DFT results

According to HISS, Ir3Zr5 [P6_3/mcm] has a density of states within about 0.4 eV of the Fermi energy of 0.658 states/eV per atom.
At the r2SCAN+SOC level, a Mg substitutional on Zn (site 2 of 2) in Zn3Pd5Sr4 [P-6m2] (1 out of 9) shows a density of states within about 0.4 eV of the Fermi energy of 0.368 states/eV per atom.
At the DFT-HSE06 level, neutral antisite Si on the Ag sublattice in AgSrSi [I-4m2] (30 atoms per supercell) shows a density of states within about 0.4 eV of the Fermi energy of 0.412 states/eV per atom.
At the DFT-PBEsol level, neutral antisite Pd on the Sc sublattice (14-fold site) in Ag2PdSc3 [P4/mmm] (24 atoms per supercell) shows a density of states within about 0.4 eV of the Fermi energy of 0.851 states/eV per atom.
According to DFT-HSE06, Cr3Si-type AuV3 has a density of states within about 0.4 eV of the Fermi energy of 0.807 states/eV per atom.
At the HSEsol level, neutral antisite Pd on the Nb sublattice (site 1 of 2) in PdNb3Ti4 [Pmmm] (32 atoms per supercell) shows a density of states within about 0.4 eV of the Fermi energy of 1.065 states/eV per atom.
At the DFT (LDA) level, a Bi substitutional on Sn in SnCrO2 [P6_3/mmc] (1 out of 8) shows a density of states within about 0.4 eV of the Fermi energy of 0.212 states/eV per atom, a degree of spin polarisation around EF of 45.88 %, a net spin magnetic moment per cell of 23.56 μ_B and a maximum atom-resolved spin moment of 2.830 μ_B.
At the vdW-DF-cx+SOC level, a Br substitutional on S in UPS [P4/nmm] (doped with 12.5% bromine) shows a density of states within about 0.4 eV of the Fermi energy of 1.536 states/eV per atom, a net spin magnetic moment per cell of 10.66 μ_B, a maximum atom-resolved spin moment of 1.400 μ_B and a max. abs. orbital moment on a single atom of 1.827 μ_B.
At the vdW-DF3-opt1 level, a Zn substitutional on Ga (10-fold site) in Ga4Ag6Ca [P-6m2] (doped with 12.5% zinc) shows a density of states within about 0.4 eV of the Fermi energy of 0.361 states/eV per atom.
At the TM level, TiAl3 [R-3m] shows a density of states within about 0.4 eV of the Fermi energy of 0.541 states/eV per atom.
According to TM, Ba3LaS4 [P2/c] has a density of states within about 0.4 eV of the Fermi energy of 0.295 states/eV per atom.
According to r2SCAN+SOC, NbTiGe [I4/mmm] has a density of states within about 0.4 eV of the Fermi energy of 0.575 states/eV per atom.
According to DFT (LDA), Sc3IrRhCu [C2/m] has a density of states within about 0.4 eV of the Fermi energy of 0.579 states/eV per atom.
At the DFT-HSE06 level, neutral antisite Nb on the Ta sublattice (site 2 of 3) in Mo6NbTa5 [Immm] (24 atoms per supercell) shows a density of states within about 0.4 eV of the Fermi energy of 0.643 states/eV per atom.
According to SOGGA11, Si substituting for V in D022 VAl3 [I4/mmm] (1 in 9) has a density of states within about 0.4 eV of the Fermi energy of 0.501 states/eV per atom.
According to DFT-PBEsol, a neutral O interstitial in FeAg2CuO4 [P2/m] (32-atom cell) (remark: doubtful: the moment doesn't fit the electron count, so bands are partly filled on this k-mesh) has a density of states within about 0.4 eV of the Fermi energy of 0.552 states/eV per atom, a degree of spin polarisation around EF of -15.96 %, a net spin magnetic moment per cell of 7.435 μ_B and a maximum atom-resolved spin moment of 3.318 μ_B.
According to BLYP, a neutral Au monovacancy (10-fold site) in Au8Pd4Ca [C2/m] (26 atoms per supercell) has a density of states within about 0.4 eV of the Fermi energy of 0.380 states/eV per atom.
According to r2SCAN+rVV10, Fe3Ge [Pm-3m] has a density of states within about 0.4 eV of the Fermi energy of 0.495 states/eV per atom and a maximum atom-resolved spin moment of 2.751 μ_B. Experimentally, it has an ordered moment of 2.2 μB (for Fe, by magnetisation measurements).
At the DFT-PBEsol level, Cl substituting for Te in Ti5Te4 [I4/m] (1 in 12) shows a density of states within about 0.4 eV of the Fermi energy of 0.790 states/eV per atom.
According to mBEEF, neutral interstitial C in Al3Cu2NiZrSc2 [Amm2] (36 atoms per supercell) has a density of states within about 0.4 eV of the Fermi energy of 0.585 states/eV per atom.
At the rev-vdW-DF2 level, Sn3ZrTe4S4 [P2/m] shows a density of states within about 0.4 eV of the Fermi energy of 0.311 states/eV per atom and a ΔE_mix vs. P2/m ZrSn3S8 and P2/m ZrSn3Te8 of 15.14 meV per atom.
According to r2SCAN+rVV10, Ge substituting for Ni in Zr3NiO [Cmcm] (1 in 6) has a density of states within about 0.4 eV of the Fermi energy of 0.666 states/eV per atom.
At the DFT-HSE06 level, a Nb substitutional on Cr in Ir3Cr [Pm-3m] (1 out of 8) shows a density of states within about 0.4 eV of the Fermi energy of 0.540 states/eV per atom, a degree of spin polarisation around EF of 38.13 % and a maximum atom-resolved spin moment of 3.025 μ_B.
At the optPBE-vdW level, a W substitutional on Nb in Rh2Ru4NbTa [P4/mmm] (1 out of 4) shows a density of states within about 0.4 eV of the Fermi energy of 0.930 states/eV per atom.
At the rSCAN level, NbRh3 [Pm-3m] (remark: doubtful: the average over energy may be far from the value at the Fermi level itself, and can even change the other way) shows a density of states within about 0.4 eV of the Fermi energy of 0.603 states/eV per atom.
According to DFT-r2SCAN, a neutral Ge vacancy (site 3 of 3) in Sn2Si6C5Ge3 [Pm] (32-atom cell) has a density of states within about 0.4 eV of the Fermi energy of 0.142 states/eV per atom.
According to DFT-r2SCAN, a Bi substitutional on Te (site 1 of 3) in a sheet of V2Te3 (doped with 5.56% bismuth) has a density of states within about 0.4 eV of the Fermi energy of 0.517 states/eV per atom.
At the DFT-PBEsol level, Ni2Pt3Fe7 [P2/m] shows a density of states within about 0.4 eV of the Fermi energy of 0.967 states/eV per atom, a degree of spin polarisation around EF of -32.27 % and a maximum atom-resolved spin moment of 2.721 μ_B.
According to DFT-HSE06, CaAg5F8 [I-4] (remark: doubtful: the cells may be in different spin or electronic states, so their differences needn't come from the stated change) has a density of states within about 0.4 eV of the Fermi energy of 0.184 states/eV per atom.
According to vdW-DF3-opt1, NbPdSi [Pnma] has a density of states within about 0.4 eV of the Fermi energy of 0.571 states/eV per atom.
At the GFN1-xTB (tight binding) level, ZrMo2VS8 [Pmm2] (remark: doubtful: it relaxed to a cell whose proportions differ from the given one's by over 8%) shows a density of states within about 0.4 eV of the Fermi energy of 0.787 states/eV per atom.
At the vdW-DF-cx level, a Ni substitutional on Cu in CuCo2Nb [Fm-3m] (1 out of 8) shows a density of states within about 0.4 eV of the Fermi energy of 0.718 states/eV per atom.